{"formula": "ferroelectric LiNbO3", "sg": "R3c", "case": "(11-20) face, slab thickness = 10.4 Å", "xc": "PBE", "γ_surf [J m⁻²]": 0.9}
{"formula": "Sc2GaN3", "sg": "I4/mmm", "xc": "PBEsol", "volume [Å³/atom]": 11}
{"formula": "ullmannite-type PdSbS", "sg": "P213", "case": "(001) surface, 9.4 Å film", "xc": "r2SCAN", "vacuum work function [eV]": 4.9}
{"formula": "ZnSe", "case": "slab model of the (110) surface, roughly 8 Å in thickness, outermost Se sites occupied by Te", "xc": "PBE0@PBE", "calculated bandgap energy [eV]": 3.3}
{"formula": "CdZnTe2", "sg": "P3m1", "case": "In substituting for Cd (site 3 of 3), 1 in 9", "xc": "PBEsol", "unit-cell parameter a [Å]": 4.444, "lattice constant c [Å]": 22.01, "average nearest-neighbor distance at the 4-coordinate dopant site [Å]": 2.882, "change in average atomic volume [%]": 1.012}
{"formula": "SiCO4", "case": "slab model of the (010) surface, roughly 8 angstroms thick, using the ordered phase's crystallographic axes, outermost oxygen atoms replaced by tellurium", "xc": "HSE06", "electron affinity χ [eV]": 3.3}
{"formula": "HfZr2SeS5", "case": "sheet", "xc": "PET-MAD-S 1.6 (machine-learned potential)", "remark": "doubtful: the cell and its end members may not have kept one structure", "mixing energy relative to isostructural Hf3SeS5 and Zr3SeS5 sheets [meV/atom]": -0.324}
{"formula": "AlInGa2As4", "sg": "P-42m", "xc": "GLLB-SC", "calculated bandgap energy [eV]": 1.1}
{"formula": "ordered Cd0.6Zn0.4S", "sg": "Cm", "case": "(010) face, slab thickness = 6.0 Å", "xc": "PBE", "γ_surf [J m⁻²]": 0.4}
{"formula": "ordered InP0.25As0.75", "sg": "Amm2", "xc": "HSE06", "calculated bandgap energy [eV]": 0.5}
{"formula": "TiGeSi", "sg": "P21/c", "case": "(010) face, slab thickness = 4.9 Å", "xc": "PET-MAD-S 1.6 (machine-learned potential)", "γ_surf [J m⁻²]": 1.8}
{"formula": "Nb3Sn", "sg": "Pm-3m", "measured": "Nb3Sn (Pm-3n): volume = 18.42 Å³/atom (diffraction)", "xc": "PBE", "volume [Å³/atom]": 19}